MACE-MPA-0 (machine-learned potential) predicts that Fe5Co2 (Fmmm) (+0.8% biaxial strain in the (001) plane) has an average volume per atom of 12 Å^3/atom.

PET-OMat-S (machine-learned potential) predicts that ReIrCu2N6 (R-3) (at 4 GPa) has an average volume per atom of 10 Å^3/atom.

MS2 gives zinc-blende HfC (F-43m) an average volume per atom of 16 Å^3/atom.

r2SCAN predicts that zinc-blende CdS (F-43m) has an average volume per atom of 25 Å^3/atom. Experimentally, it has a volume of 24.81 Å³/atom (diffraction).

PBE predicts that PdAg4Cd2In (R-3m) (at 6 GPa) has an average volume per atom of 18 Å^3/atom.

PBEsol predicts that CO2 (Ima2) (-1% biaxial strain in the (010) plane) has an average volume per atom of 9 Å^3/atom. Experiment gives unstrained CO2 (Pa-3) a volume of 14.82 Å³/atom (150 K, diffraction).

r2SCAN predicts that Sr2MgBiO6 (Fm-3m) has an average volume per atom of 14 Å^3/atom.

MACE-MPA-0+D3(BJ) (machine-learned potential) gives Ga2AlP3 (P3m1) (+2.4% biaxial strain in the (0001) plane) an average volume per atom of 21 Å^3/atom.

PET-OMat-S+D3(BJ) (machine-learned potential) gives AlB7As8 (Imm2) an average volume per atom of 19 Å^3/atom.

SevenNet-0 (machine-learned potential) predicts that RuPdGe (P4/nmm) has an average volume per atom of 15 Å^3/atom.

PET-OMat-S (machine-learned potential) predicts that SnHf2SiO8 (Imm2) has an average volume per atom of 11 Å^3/atom.

PBEsol gives MoAs (I41md) an average volume per atom of 16 Å^3/atom.